crystal, space group, case, experiment, theory, result
hafnium carbodiimide, #60, -, -, HSE06, calculated least direct gap 4.16 eV; calculated band gap with spin-orbit coupling 4.12 eV
Ni₃GaSb, #187, (112̄0) slab, -, r2SCAN, adsorption energy of H by r2SCAN -0.68 eV; adsorption energy of CH3 by r2SCAN 0.53 eV; adsorption energy of H less that of CH3 by r2SCAN -1.21 eV
LiCuMgSnS4, I-4, Ni on Cu's site, -, "r²SCAN, against HSE06's band edges", "defect's donor level, below the conduction-band bottom 1.30 eV; defect's acceptor level, above the valence-band top 2.27 eV; defect's deepest level, from the nearer band edge 1.07 eV; peak energy of the acceptor's emission 1.08 eV; defect's classical barrier to capture 1.30 eV"
Na2Sn3ON2, Cm, -, -, r²SCAN+rVV10, calculated band gap 1.29 eV
NaLi₄CuAs₂, #9, -, -, r2SCAN, formation energy -0.62 eV per atom
Sr₂ZnScAsO₃, #129, -, -, r2SCAN, volume 16.7 Å³ per atom
Sc₃IrO₆, #148, -, -, HSE06, calculated band gap 3.87 eV
Y₃AgF₁₀, #225, -, -, r2SCAN, net magnetic moment 0.00 μB per atom
NbSe₂I₂, #12, -, -, r²SCAN+rVV10, volume 30.3 Å³ per atom
Zr₂Ta₄Ni₆Al, #166, -, -, "r²SCAN, from the Fermi surface", mean plasma frequency 2.81 eV
Ba₄O(O₂)₃, #139, -, -, r2SCAN, bulk modulus 73 GPa
Rb₂AgVTe₄, #70, (011) slab, -, r²SCAN+rVV10, surface energy 0.20 J/m²
Hg₂Ni₃O₈, #12, -, -, r²SCAN+U, volume 11.1 Å³ per atom
Ca2Sb, I4/mmm, (001) surface, -, r2SCAN, ionization potential 2.62 eV
Ca3AlGe2, Pnma, (101) surface, -, r2SCAN, surface energy 0.65 J/m²
BaPbSe₂, #227, substitutional potassium on the barium site, -, "the study of a defect (r²SCAN, against HSE06's band edges, with one trapped carrier's self-interaction removed)", "defect's formation energy in mid-gap, under the growth that favours it -0.49 eV"
Mg2Ti4N3, R-3m, -, -, r2SCAN, volume 12.9 Å³ per atom
CsCl-type HfOs, -, -, -, r2SCAN, bulk modulus 237 GPa
LiAc2AgO4, P-1, -, -, HSE06, calculated band gap 3.38 eV
CsRbHg, #160, -, -, r2SCAN, volume 68.5 Å³ per atom
K₃Co₂TaN₄, #2, -, -, PBEsol, largest atomic moment 1.23 μB; magnetisation 0.00 T; lead of parallel spins over the best other order -130 meV per magnetic atom
copper aluminate, #91, -, CuAl2O4 (Fd-3m): density = 4532 kg/m³ (293 K), r²SCAN+U, density 4.59 g/cm³
MgWMoN₄H₂, #156, -, -, r²SCAN+rVV10, net magnetic moment 0.00 μB per atom
Hf₂Mo₂SiO₁₂, #60, (100) slab, -, r2SCAN, ionization potential 7.86 eV
Ca₁₆Ir, #229, -, -, r2SCAN, density 1.98 g/cm³; cohesive energy 2.45 eV/atom; states at Fermi level 1.076 per eV per atom
TmAl₂Ge₂, #194, (101̄3) slab, -, r2SCAN, work function 4.16 eV
Ta₄Mo₃PtC₆, #187, -, -, r2SCAN, net magnetic moment 0.00 μB per atom
Rb3Ca2SbO6, C2/m, -, -, HSE06, calculated band gap 4.31 eV
PtRuP₈F₂₄, #111, -, -, HSE06+D3, calculated band gap 3.09 eV
KAlSe2, I4/mcm, -, -, HSE06, formation energy -1.26 eV per atom
silicon disulfide, #137, substitutional phosphorus on the sulfur site, -, "r²SCAN+rVV10, against HSE06's band edges", "defect's donor level, below the conduction-band bottom 1.73 eV; dopant acceptor level above the valence-band top 1.83 eV; defect's deepest level, from the nearer band edge 0.84 eV"
Fe₂AlB₂, #127, -, Fe2AlB2 (Cmmm): volume = 9.28 Å³/atom (diffraction), r2SCAN, volume 8.8 Å³ per atom